Calculated properties

* Hf$_2$Zr$_2$O [C2/m]: DFT-r2SCAN K$_0$ 136 GPa
* Sr$_2$Cu$_3$Sn$_5$ [Ibam], (101) face: DFT-r2SCAN electron work function 3.89 eV
* BaIn$_2$Te$_4$ [Cccm], substitutional zinc on the indium site: the study of a defect in DD-RSH-CAM (with r2SCAN+rVV10's lattice and size correction) DD-RSH-CAM donor transition level below the conduction band minimum 1.38 eV, acceptor charge transition level (CTL) of the defect above E$_V$ in DD-RSH-CAM 0.60 eV, DD-RSH-CAM energy separation between the deepest defect level and the nearer of the VBM and CBM 0.60 eV
* Ni2In-type Zr$_2$Al: DFT-r2SCAN E$_{surf}$ for the lowest-energy termination of the most easily formed face 1.79 J m⁻², work function Φ for the most stable facet and termination 4.14 eV
* La$_3$P$_2$Se [P$\bar{3}$m1], (10$\bar{1}$2) face: the study of adsorption in HSE06+D4 (starting from r2SCAN's structures) E$_{ads}$(H) from HSE06+D4 0.24 eV
* CrSi2-type TaGe$_2$: DFT-PBEsol theoretical energy gap 0.00 eV [experiment: band gap = 0 eV (C40, a metal, no gap)]
* MgAg$_6$Al$_3$ [P2$_1$/m]: DFT-r2SCAN shear elastic modulus 26 GPa, tensile modulus 72 GPa
* La$_6$InSi$_2$ [Immm]: DFT-r2SCAN theoretical density 5.88 g/cm^3, decomposition energy (negative if stable) 11 meV per atom, cohesive energy per atom 4.49 eV atom⁻¹, electronic DOS g(E$_F$) 0.78 per eV per atom
* VSe$_5$ [P$\bar{1}$]: r2SCAN+rVV10 maximum magnetic moment on an individual atom 1.13 Bohr magnetons, volume magnetization μ$_{0M}$ 0.00 T, lowest energy among non-FM spin configurations, referenced to FM -90.6 meV per magnetic atom
* LiSrMgGaS4 [I-4]: r2SCAN+U ΔSCF, scaled to measurement estimated lowest 4f→5d absorption energy of Ce³⁺ 3.17 eV
* ScRuGa3 [Pm-3m]: DFT-r2SCAN net spin moment 0.00 Bohr magnetons per atom
* TlBiS$_2$ [R$\bar{3}$m]: HSE06 with spin-orbit coupling theoretical energy gap 0.37 eV [experiment: band gap = 0.4 eV]
* ZnGeTeO$_6$ [P312], (11$\bar{2}$0) face, on: cation: DFT-r2SCAN cation-site CO adsorption energy -0.46 eV
* Ac3Pt4Ga4 [Immm], (107) surface, slab: large: DFT-r2SCAN r²SCAN adsorption energy of O -2.09 eV
* α-Ga4GeO8 [C2/m], start: r²SCAN: G0W0@r2SCAN lowest direct r2SCAN+G0W0 bandgap 5.14 eV, E$_g$,dir − E$_g$ (G0W0 on r2SCAN) 0.03 eV
* GdCuGe [P6$_3$/mmc]: DFT-r2SCAN (remark: the magnetic order is undecided) net spin moment 2.36 Bohr magnetons per atom
* Zr6Ni2N [C2/m], (203) surface, no spin: DFT-PBEsol electron work function 3.93 eV
* ThNbC2 [R-3m]: DFT-r2SCAN shear elastic modulus 137 GPa, tensile modulus 336 GPa
* CaCu$_2$Zn$_9$ [I4$_1$/amd]: RPBE (remark: +0.72 eV on another face) difference in adsorption energy (H minus CO) calculated with the RPBE functional 0.31 eV
* antifluorite Mg$_2$C, sodium in an interstitial position: a hydrogen-like model (on r2SCAN's band mass) (remark: a hydrogen-like estimate) DD-RSH-CAM donor transition level below the conduction band minimum 0.02 eV, DD-RSH-CAM energy separation between the deepest defect level and the nearer of the VBM and CBM 0.02 eV
* ErCu4Al [P-6m2]: DFT-r2SCAN cell volume per atom 14.9 Å3/atom
* rock-salt HfN [Fm-3m], (100) surface: RPBE RPBE E$_{ads}$(H$_2$O, molecular) -0.44 eV
* Pr$_{17}$Dy$_6$InO$_{36}$ [P1], start: HSE06: GW (G0W0@HSE06) (remark: 4f levels left out) theoretical energy gap 5.84 eV
* BaTi$_2$O$_5$ [C2]: G0W0 with spin-orbit coupling theoretical energy gap 4.10 eV [experiment: band gap = 3.4 eV (single crystal, optical absorption edge)]
* SrCeIr$_4$Ge$_4$ [P4/mmm]: DFT-r2SCAN (remark: the magnetic order is undecided) maximum magnetic moment on an individual atom 0.97 Bohr magnetons, volume magnetization μ$_{0M}$ 0.00 T, magnitude of the spin polarization at the Fermi level 0.00 %, lowest energy among non-FM spin configurations, referenced to FM -3 meV per magnetic atom
* Ni$_2$HfSi [P6$_3$/mmc], (0001) face: DFT-r2SCAN E$_{ad}$ (intact H$_2$O, r2SCAN) -1.10 eV
* Hg$_3$ZnS$_4$ [P$\bar{4}$3m], substitutional bromine on the sulfur site: a hydrogen-like model (on r2SCAN+rVV10's band mass) (remark: a hydrogen-like estimate) depth of the donor charge transition level from the CBM 0.00 eV, deepest defect transition level, from the nearer of the VBM and CBM 0.00 eV
* In$_7$Ga$_{24}$AsO$_{48}$ [Cm], start: r²SCAN: GW (G0W0@r2SCAN) theoretical energy gap 2.64 eV
* Zn$_8$MnAl$_{15}$O$_{32}$ [C2/m]: r2SCANh cell volume per atom 9.4 Å3/atom
* AgBe2AlTe4 [I-4]: DFT-HSE06 theoretical minimum direct energy gap 2.36 eV
* RbScO$_2$ [R$\bar{3}$m], (10$\bar{1}$4) face: DFT-r2SCAN IP 3.66 eV
* full-Heusler Co$_2$MnSn, (210) face: DFT-r2SCAN surface energy γ 1.87 J m⁻²